Simulation summary

Co2Nb2SiGe (space group P-4m2, tetragonal)
functional: DD-r2SCANH
calculated band gap: 1.38 eV

rhombohedral double perovskite TaBiBa2O6
functional: DD-RSH-CAM
calculated band gap: 4.19 eV
observed: TaBiBa2O6 (R-3): band gap = 3.2 eV (film, 40 nm, optical absorption)

YIn3Sc2Sb6 (space group P3m1, trigonal)
functional: MACE-MPA-0 (machine-learned potential)
remark: without LO-TO splitting
highest zone-center phonon: 191 cm-1

orthorhombic ZnSiN2 (space group Pna21, orthorhombic), sheared by +4.5% between the [001] and [100] axes
functional: DFT (LDA)
calculated band gap: 3.36 eV